Simulation summary

zinc-blende Sn0.5Ge0.5 by MACE-MPA-0 (machine-learned potential) -> empirically predicted hardness HV 2.892 GPa, longitudinal wave velocity of the polycrystalline aggregate 3.732 km/s, speed of sound (shear waves, polycrystal) 1.853 km/s, θD from the mean sound velocity 202.7 K
cubic ordered InSb0.75P0.25 (space group P-43m) by DFT (LDA) -> empirically predicted hardness HV 3.391 GPa, longitudinal wave velocity of the polycrystalline aggregate 3.770 km/s, speed of sound (shear waves, polycrystal) 1.986 km/s, θD from the mean sound velocity 210.0 K
diamond cubic Sn by GFN1-xTB (tight binding) -> empirically predicted hardness HV 2.632 GPa, longitudinal wave velocity of the polycrystalline aggregate 3.784 km/s, speed of sound (shear waves, polycrystal) 1.745 km/s, θD from the mean sound velocity 179.9 K [experiment: Debye temperature 210 K (gray, calorimetric, low-temperature limit); Sn (I41/amd): Vickers hardness 0.0647 GPa (polycrystal, load 0.49 N, 298 K, Vickers microhardness), longitudinal speed of sound 3320 m/s (298 K, rolled), transverse speed of sound 1594 m/s (293 K)]
cubic C5Ge3 (space group P-43m) by GFN1-xTB (tight binding) -> empirically predicted hardness HV 21.50 GPa, longitudinal wave velocity of the polycrystalline aggregate 8.525 km/s, speed of sound (shear waves, polycrystal) 5.056 km/s, θD from the mean sound velocity 764.8 K
cubic ordered GaSb0.25As0.75 (space group P-43m) by GFN1-xTB (tight binding) -> empirically predicted hardness HV 3.281 GPa, longitudinal wave velocity of the polycrystalline aggregate 4.096 km/s, speed of sound (shear waves, polycrystal) 2.060 km/s, θD from the mean sound velocity 234.1 K
Ge-I by GFN1-xTB (tight binding) -> empirically predicted hardness HV 4.953 GPa, longitudinal wave velocity of the polycrystalline aggregate 4.783 km/s, speed of sound (shear waves, polycrystal) 2.575 km/s, θD from the mean sound velocity 295.2 K [experiment: Knoop hardness 780 kgf/mm² (diamond, 300 K), longitudinal speed of sound 5400 m/s, transverse speed of sound 3.1 km/s (293 K), Debye temperature 374 K (pure)]
diamond cubic Si by PET-OMAD-S (machine-learned potential) -> empirically predicted hardness HV 7.660 GPa, longitudinal wave velocity of the polycrystalline aggregate 8.177 km/s, speed of sound (shear waves, polycrystal) 4.671 km/s, θD from the mean sound velocity 568.7 K [experiment: Vickers hardness 12 GPa, longitudinal speed of sound 9.04 km/s, transverse speed of sound 5.84 km/s (approximate, anisotropic), Debye temperature 645 K (cubic, single crystal)]
zinc-blende GaP (space group F-43m) by PET-OMat-S (machine-learned potential) -> empirically predicted hardness HV 7.539 GPa, longitudinal wave velocity of the polycrystalline aggregate 5.946 km/s, speed of sound (shear waves, polycrystal) 3.530 km/s, θD from the mean sound velocity 422.7 K [experiment: Knoop hardness 9 GPa, longitudinal speed of sound 6.3 km/s, transverse speed of sound 3.75 km/s, Debye temperature 446 K (sphalerite)]